{"compound": "zinc-blende AlAs", "space_group": "F-43m", "system": "+0.75% biaxial strain in the (001) plane", "method": "PET-OMat-S (machine-learned potential)", "mean lattice thermal conductivity at 300 K [W/(m K)]": 73.16, "lattice thermal conductivity across the c axis at 300 K [W/(m K)]": 73.56, "lattice thermal conductivity along the c axis at 300 K [W/(m K)]": 72.35, "mean lattice thermal conductivity at 300 K with a single isotope of each element [W/(m K)]": 73.16, "lab value": "unstrained AlAs (F-43m): thermal conductivity = 91 W/(m K) (300 K, handbook value); unstrained AlAs (zincblende, F-43m): thermal conductivity = 91 W/(m K) (298 K), thermal conductivity = 0.8 W/(cm K), or 80 W/(m K)"}
{"compound": "CsNaY2Se4", "space_group": "P-6m2", "method": "r²SCAN", "mean lattice thermal conductivity at 300 K [W/(m K)]": 2.347, "lattice thermal conductivity across the c axis at 300 K [W/(m K)]": 3.147, "lattice thermal conductivity along the c axis at 300 K [W/(m K)]": 0.745, "mean lattice thermal conductivity at 300 K with a single isotope of each element [W/(m K)]": 2.366}
{"compound": "ZrPtSi", "space_group": "F-43m", "method": "PBEsol", "remark": "doubtful", "mean lattice thermal conductivity at 300 K [W/(m K)]": 16.42, "mean lattice thermal conductivity at 300 K with a single isotope of each element [W/(m K)]": 16.81}
{"compound": "Mg2ZnO3", "space_group": "P3m1", "system": "at 12 GPa", "method": "PET-OMat-S (machine-learned potential)", "mean lattice thermal conductivity at 300 K [W/(m K)]": 30.52, "lattice thermal conductivity across the c axis at 300 K [W/(m K)]": 26.04, "lattice thermal conductivity along the c axis at 300 K [W/(m K)]": 39.49, "mean lattice thermal conductivity at 300 K with a single isotope of each element [W/(m K)]": 31.99}
{"compound": "SrMgSSe", "space_group": "R3m", "method": "PET-OMat-S (machine-learned potential)", "mean lattice thermal conductivity at 300 K [W/(m K)]": 2.101, "lattice thermal conductivity across the c axis at 300 K [W/(m K)]": 1.919, "lattice thermal conductivity along the c axis at 300 K [W/(m K)]": 2.464, "mean lattice thermal conductivity at 300 K with a single isotope of each element [W/(m K)]": 2.118}
{"compound": "SrO (strontium monoxide)", "space_group": "P6_3/mmc", "method": "PET-OMAD-S (machine-learned potential)", "mean lattice thermal conductivity at 300 K [W/(m K)]": 7.854, "lattice thermal conductivity across the c axis at 300 K [W/(m K)]": 7.380, "lattice thermal conductivity along the c axis at 300 K [W/(m K)]": 8.801, "mean lattice thermal conductivity at 300 K with a single isotope of each element [W/(m K)]": 7.878, "lab value": "SrO (Fm-3m): thermal conductivity = 10 W/(m K) (ceramic, 298 K); SrO (rocksalt, Fm-3m): thermal conductivity = 11 W/(m K) (270 K)"}
{"compound": "OsSbS", "space_group": "P2_1/c", "method": "PET-OMat-S (machine-learned potential)", "mean lattice thermal conductivity at 300 K [W/(m K)]": 25.20, "mean lattice thermal conductivity at 300 K with a single isotope of each element [W/(m K)]": 25.93}
{"compound": "1T-stannic selenide", "space_group": "P-3m1", "method": "rVV10", "remark": "doubtful: two programs disagree under rVV10", "mean lattice thermal conductivity at 300 K [W/(m K)]": 3.826, "lattice thermal conductivity along the c axis at 300 K [W/(m K)]": 0.979, "mean lattice thermal conductivity at 300 K with a single isotope of each element [W/(m K)]": 3.874, "lab value": "thermal conductivity = 6.9 W/(m K) (single crystal, in the basal plane, 300 K, laser flash), thermal conductivity = 0.9 W/(m K) (single crystal, along c, 300 K, laser flash)"}
{"compound": "dreyerite (bismuth orthovanadate)", "method": "PBEsol", "mean lattice thermal conductivity at 300 K [W/(m K)]": 2.500, "lattice thermal conductivity across the c axis at 300 K [W/(m K)]": 2.145, "lattice thermal conductivity along the c axis at 300 K [W/(m K)]": 3.209, "mean lattice thermal conductivity at 300 K with a single isotope of each element [W/(m K)]": 2.501, "lab value": "BiVO4 (C2/c): thermal conductivity = 1.74 W/(m K) (polycrystal, 96% dense, 295 K, laser flash diffusivity with DSC heat capacity)"}
{"compound": "Ga8SbP7", "space_group": "F-43m", "method": "PET-OMAD-S+D3(BJ) (machine-learned potential)", "mean lattice thermal conductivity at 300 K [W/(m K)]": 28.74, "mean lattice thermal conductivity at 300 K with a single isotope of each element [W/(m K)]": 29.91}
{"compound": "AlB5N6", "space_group": "P3m1", "method": "PET-OMAD-S (machine-learned potential)", "mean lattice thermal conductivity at 300 K [W/(m K)]": 183.4, "lattice thermal conductivity across the c axis at 300 K [W/(m K)]": 240.8, "lattice thermal conductivity along the c axis at 300 K [W/(m K)]": 68.72, "mean lattice thermal conductivity at 300 K with a single isotope of each element [W/(m K)]": 224.3}
{"compound": "CaZn2As2", "space_group": "P-3m1", "method": "PET-OMAD-S (machine-learned potential)", "mean lattice thermal conductivity at 300 K [W/(m K)]": 4.040, "lattice thermal conductivity across the c axis at 300 K [W/(m K)]": 4.511, "lattice thermal conductivity along the c axis at 300 K [W/(m K)]": 3.099, "mean lattice thermal conductivity at 300 K with a single isotope of each element [W/(m K)]": 4.076}
{"compound": "rhombohedral molybdenum(IV) sulfide", "system": "+3% uniaxial strain along [0001]", "method": "PET-OMat-S+D3(BJ) (machine-learned potential)", "mean lattice thermal conductivity at 300 K [W/(m K)]": 63.99, "lattice thermal conductivity across the c axis at 300 K [W/(m K)]": 95.42, "lattice thermal conductivity along the c axis at 300 K [W/(m K)]": 1.135, "mean lattice thermal conductivity at 300 K with a single isotope of each element [W/(m K)]": 75.96, "lab value": "unstrained MoS2 (P63/mmc): thermal conductivity = 50 W/(m K) (multilayer, approximate), thermal conductivity = 105 W/(m K) (in the basal plane, 295 K, beam-offset time-domain thermoreflectance), thermal conductivity = 3.5 W/(m K) (along c, 295 K, picosecond transient thermoreflectance)"}
{"compound": "LiTaO2", "space_group": "P6_3/mmc", "method": "r²SCAN", "mean lattice thermal conductivity at 300 K [W/(m K)]": 28.05, "lattice thermal conductivity across the c axis at 300 K [W/(m K)]": 38.02, "lattice thermal conductivity along the c axis at 300 K [W/(m K)]": 8.102, "mean lattice thermal conductivity at 300 K with a single isotope of each element [W/(m K)]": 28.18}
{"compound": "ZnCd3O4", "space_group": "P-43m", "method": "PET-MAD-S 1.6 (machine-learned potential)", "mean lattice thermal conductivity at 300 K [W/(m K)]": 11.10, "mean lattice thermal conductivity at 300 K with a single isotope of each element [W/(m K)]": 11.52}
{"compound": "CaMg3Se4", "space_group": "Pm-3m", "method": "PET-OMAD-S (machine-learned potential)", "mean lattice thermal conductivity at 300 K [W/(m K)]": 7.025, "mean lattice thermal conductivity at 300 K with a single isotope of each element [W/(m K)]": 7.111}
{"compound": "Mg5ZnO6", "space_group": "R32", "method": "r²SCAN", "mean lattice thermal conductivity at 300 K [W/(m K)]": 27.46, "lattice thermal conductivity across the c axis at 300 K [W/(m K)]": 20.91, "lattice thermal conductivity along the c axis at 300 K [W/(m K)]": 40.57, "mean lattice thermal conductivity at 300 K with a single isotope of each element [W/(m K)]": 28.38}
{"compound": "MgZnO2", "space_group": "P4/mmm", "system": "at 5 GPa", "method": "PET-OMat-S (machine-learned potential)", "mean lattice thermal conductivity at 300 K [W/(m K)]": 16.56, "lattice thermal conductivity across the c axis at 300 K [W/(m K)]": 17.41, "lattice thermal conductivity along the c axis at 300 K [W/(m K)]": 14.86, "mean lattice thermal conductivity at 300 K with a single isotope of each element [W/(m K)]": 17.04}
{"compound": "In2Al3P5", "space_group": "R3m", "method": "PBEsol", "remark": "doubtful", "mean lattice thermal conductivity at 300 K [W/(m K)]": 28.45, "lattice thermal conductivity along the c axis at 300 K [W/(m K)]": 15.59, "mean lattice thermal conductivity at 300 K with a single isotope of each element [W/(m K)]": 28.52}
{"compound": "stannite-type copper zinc tin sulphide", "system": "+3% uniaxial strain along [100]", "method": "PET-OMat-S (machine-learned potential)", "mean lattice thermal conductivity at 300 K [W/(m K)]": 7.909, "lattice thermal conductivity across the c axis at 300 K [W/(m K)]": 8.466, "lattice thermal conductivity along the c axis at 300 K [W/(m K)]": 6.795, "mean lattice thermal conductivity at 300 K with a single isotope of each element [W/(m K)]": 7.993, "lab value": "unstrained Cu2ZnSnS4 (I-42m): thermal conductivity = 3 W/(m K) (300 K, measured total conductivity of a poor electrical conductor)"}
{"compound": "ZnAl2Te4", "space_group": "I-4", "method": "r²SCAN", "mean lattice thermal conductivity at 300 K [W/(m K)]": 6.459, "lattice thermal conductivity across the c axis at 300 K [W/(m K)]": 6.225, "lattice thermal conductivity along the c axis at 300 K [W/(m K)]": 6.928, "mean lattice thermal conductivity at 300 K with a single isotope of each element [W/(m K)]": 6.677}
{"compound": "LuAlTa2O8", "space_group": "P2/m", "method": "PBEsol", "remark": "doubtful: two programs disagree under PBEsol", "mean lattice thermal conductivity at 300 K [W/(m K)]": 7.073, "mean lattice thermal conductivity at 300 K with a single isotope of each element [W/(m K)]": 7.075}
{"compound": "Zr2TiHfO8", "space_group": "C222", "method": "r²SCAN", "remark": "doubtful: two programs disagree under PBEsol", "mean lattice thermal conductivity at 300 K [W/(m K)]": 6.574, "mean lattice thermal conductivity at 300 K with a single isotope of each element [W/(m K)]": 6.596}
{"compound": "Al3P2As", "space_group": "Imm2", "system": "+0.8% biaxial strain in the (001) plane", "method": "PET-OMAD-S (machine-learned potential)", "mean lattice thermal conductivity at 300 K [W/(m K)]": 38.42, "mean lattice thermal conductivity at 300 K with a single isotope of each element [W/(m K)]": 38.42}